First-principles data

[SevenNet-0 (machine-learned potential)] CaHfO2F2 [R3m]: volume = 12.5 Å³ per atom
[PET-OMat-S (machine-learned potential)] ε-dititanium nitride [P4_2/mnm]: volume = 12.4 Å³ per atom [expt.: volume = 12.37 Å³/atom (diffraction)]
[PET-OMAD-S (machine-learned potential)] magnesium silver lutetium boride (MgAgLuB6) [Amm2]: volume = 10.1 Å³ per atom
[PET-OMAD-S (machine-learned potential)] β-PtI2 [P21/c]: volume = 31.5 Å³ per atom